DFT results

TiNbSi4 (space group F222) (+1% biaxial strain in the (100) plane) was studied in GGA-PBEsol, where its first-shell Nb bond distance (max.) equals 2.819 Å and its strain component in the direction normal to (100) equals -0.348 %.
PbSi3O8 (space group C2, monoclinic) was studied in DFT-LDA (remark: doubtful: it includes the strain energy of another functional's geometry), where its ΔH_f equals -2.45 eV atom⁻¹.
Within PET-OMat-S (machine-learned potential), Ni4AgCuSn2 (space group Pm) (remark: without LO-TO splitting) is found to have a maximum zone-center phonon frequency (no LO-TO splitting) of 230 cm^-1.
NbWSe4 (space group P-6m2, hexagonal) was studied in r2SCAN+rVV10, where its DOS within ~0.2 eV of E_F equals 0.463 states/eV per atom.
ScBa2NbO6 (space group P4/mmm, tetragonal) (+3% equibiaxial strain in (001)) was studied in GGA-PBEsol, where its strain component in the direction normal to (001) equals -1.672 %.
A free-standing 2D crystal of MoTe2 (biaxial strain ε_∥ = -1.2%) was studied in HSE, where its E_vac − E_VBM equals 5.16 eV.
Within RPBE+U, tetragonal BaTiO3 (remark: without LO-TO splitting) is found to have a maximum zone-center phonon frequency (no LO-TO splitting) of 586 cm^-1. As measured, it has a highest zone-centre phonon of 515 cm⁻¹ (single crystal, Raman).
baddeleyite (ZrO2) (-1.5% equibiaxial strain in (010)) was studied in rigid-ion Morse (force field), where its mean atomic volume equals 11.6 Å^3/atom. When unstrained ZrO2 (P21/c) is measured, the volume is 11.74 Å³/atom (diffraction).